First-principles data

[G0W0 with spin-orbit coupling] Ge₂Te₃ (P1̄): calculated band-gap energy = 1.5 eV
[HSE06] sodium zirconium fluoride (Na₅Zr₂F₁₃) (C2/m): calculated band-gap energy = 8.6 eV
[r²SCAN+rVV10] silver rhodium sulfide (AgRhS₂) (R3̄m): calculated band-gap energy = 0.9 eV
[r²SCAN+rVV10] Cu₂CdSiSeS₃ (Cm): calculated band-gap energy = 1.3 eV
[r²SCAN+rVV10] antiperovskite Ba3SnO (Pm-3m): calculated band-gap energy = 0.0 eV
[HSE06] delafossite silver indium oxide (R3̄m): calculated band-gap energy = 1.6 eV; vs experimental value: band gap = 2.1 eV (3-layer polytype, powder, diffuse reflectance)
[HSE06] CsSbS2 (P21/c): calculated band-gap energy = 2.6 eV
[r²SCAN+U] Mg₂Mn(PO₄)₂ (P2₁/c): calculated band-gap energy = 4.1 eV
[r2SCAN] K2NiF4-type Ba₂ZrO₄: calculated band-gap energy = 3.6 eV
[HSE06+D3] Ag₂CdSiSe₄ (Pmn2₁): calculated band-gap energy = 1.6 eV
[HSE06] wurtzite gallium arsenide: calculated band-gap energy = 1.4 eV; vs experimental value: GaAs (zincblende, F-43m): band gap = 1.43 eV
[r2SCAN] Ba-Cu-Zn compound Ba₃CuZn₃ (Imm2): calculated band-gap energy = 0.0 eV
[r²SCANh] Ga2SnTe (I-42d): calculated band-gap energy = 0.8 eV
[r²SCAN+rVV10] Mo₃Al₂GeSi₃ (C2): calculated band-gap energy = 0.0 eV
[r2SCAN] NbVO5 (Cc): calculated band-gap energy = 2.7 eV
[r2SCAN] orthorhombic perovskite HoGaO₃ (remark: 4f levels left out): calculated band-gap energy = 4.8 eV
[r2SCAN] hexagonal close-packed osmium: calculated band-gap energy = 0.0 eV; vs experimental value: band gap = 0 eV (a metal, no gap)
[HSE06] La3GaTe2 (Fddd): calculated band-gap energy = 0.0 eV
[G0W0 with spin-orbit coupling] Na2Ca3I8 (C2/m): calculated band-gap energy = 5.9 eV
[HSE06 with spin-orbit coupling] cadmium beryllium sulfide (CdBeS₂) (Pna2₁): calculated band-gap energy = 3.6 eV
[r²SCAN+rVV10] rubidium zirconium sulfide (Rb₃ZrS₃) (C2/m): calculated band-gap energy = 0.5 eV
[r²SCAN+rVV10] FeAsTe (P2₁/c): calculated band-gap energy = 0.9 eV
[DD-r²SCANH with spin-orbit coupling] α-gallium germanium telluride: calculated band-gap energy = 0.9 eV
[G0W0 with spin-orbit coupling] Ag4SiO4 (P42/n): calculated band-gap energy = 2.0 eV
[r²SCAN+rVV10] Sc-Pd compound Sc₂Pd (Fd3̄m): calculated band-gap energy = 0.0 eV
[HSE06] FeSbS (P2₁/c): calculated band-gap energy = 1.4 eV
[r²SCAN+rVV10] bismuth scandium telluride (BiSc₄Te₃) (R3m): calculated band-gap energy = 0.0 eV
[HSE06] Na₂TiF₆ (sodium hexafluorotitanate) (P321): calculated band-gap energy = 7.3 eV
[DD-r²SCANH with spin-orbit coupling] CaFe2O4-type BaLa₂O₄: calculated band-gap energy = 5.4 eV
[DD-r²SCANH with spin-orbit coupling] LiInW₂O₈ (lithium indium tungstate) (C2/c): calculated band-gap energy = 5.5 eV
[HSE06] ZnNiSi₂O₆ (C2/c): calculated band-gap energy = 5.3 eV
[r2SCAN] Tb-Cd-Sn compound TbCdSn (P6₃/mmc) (remark: 4f levels left out): calculated band-gap energy = 0.0 eV